At the GGA-PBEsol level, Ca2RuGaN [P4/mmm, no. 123] shows an atomic volume of 18.1 Å³/atom.
At the optB88-vdW level, H3SBr [R3m] (-1.5% uniaxial strain along [1-100]) shows an atomic volume of 15.3 Å³/atom.
According to r²SCAN, CsRbGeBr4 [I4mm] (-2% biaxial strain in the (110) plane) has an energy difference ΔE with respect to the unstrained lattice of 3.145 meV/atom and a mean in-plane stress σ∥ (positive = tensile) of -0.682 GPa.
According to PET-OMAD-S+D3(BJ) (machine-learned potential), CaZnSi2N4 [I-4, no. 82] (remark: without LO-TO splitting) has an ω_max(Γ) of 895 cm^-1.
At the GGA-PBEsol level, LaRu2GeAs [I4mm] shows an atomic volume of 18.2 Å³/atom.
At the r2SCAN+rVV10 level, IrPtAl2 [Fm-3m] shows an E_f of -0.91 eV atom⁻¹.
When SrZnO2 (Pnma) is measured, the band gap is 3.95 eV (nanostructure, optical absorption edge). According to HSE12s, SrZnO2 [P4/mmm] (remark: doubtful) has a calculated electronic band gap of 1.04 eV.
Measurements on unstrained C (diamond, Fd-3m) find a refractive index of 2.42 (visible light). According to HSE06+BSE, diamond (C) (+1.5% shear strain between [110] and [001]) has an index of refraction n at a wavelength of 589 nm accounting for electron-hole attraction of 2.520.
According to GGA-PBEsol, Ti5Cu [P4/mmm, no. 123] (remark: without LO-TO splitting) has an ω_max(Γ) of 261 cm^-1.
According to r²SCAN, delafossite PdCoO2 [R-3m] (+1.5% uniaxial strain along [1-100]) has an average DOS within approximately ±0.2 eV of the Fermi level of 0.123 states/eV per atom, an energy difference ΔE with respect to the unstrained lattice of 1.845 meV/atom and a uniaxial stress σ (positive in tension) of 4.003 GPa.
Experimentally, NiTe (NiAs type, P63/mmc) has a density of 8.37 g/cm³ (powder, X-ray density). According to r²SCAN, NiTe [Cmcm, no. 63] has a theoretical density of 7.937 g/cm^3, an avg. NN distance rNN of 2.548 Å, an a-axis length of 4.928 Å, a length of lattice vector b of 6.955 Å, a c-axis length of 4.549 Å and an average distance from the Ni site to its 6 nearest neighbors of 2.599 Å.
At the r²SCAN level, Cd2Zn5Se7 [R3m, no. 160] shows a theoretical density of 5.370 g/cm^3, an avg. NN distance rNN of 2.477 Å, an a-axis length of 4.084 Å, a c-axis length of 70.94 Å and an average distance from the Se site to its 4 nearest neighbors of 2.515 Å.
According to r2SCAN+rVV10, HfW4S10 [C2/m, no. 12] has an E_f of -0.98 eV atom⁻¹.
According to r²SCAN, LaCo2B2 [I4/mmm, no. 139] (at 12 GPa) has a ρλ along the c-axis of 10.36 10⁻¹⁶ Ω m².
At the evGW0@r2SCAN level, CsHO [Cmc21] (+3% biaxial strain in the (001) plane, other dimensions held) shows a calculated min. direct gap of 6.320 eV.
At the AM05 level, In2AlGaAs2Sb2 [Pm, no. 6] shows an E_f of -0.16 eV atom⁻¹.